Simulation summary

Task: estimate the LDA result for MgO (Fm-3m).
Answer: longitudinal wave speed cL in a polycrystal 9.777 km/s, transverse sound velocity vt of the polycrystalline aggregate 6.065 km/s and Debye temperature ΘD from the average sound velocity 956.6 K
When MgO (Fm-3m) is measured, the longitudinal speed of sound is 9.708 km/s (rock salt, 298 K, Hill average of single-crystal elastic constants, ultrasonic pulse), the transverse speed of sound is 5.963 km/s (polycrystal, 308 K, ultrasonic interferometry) and the Debye temperature is 940 K.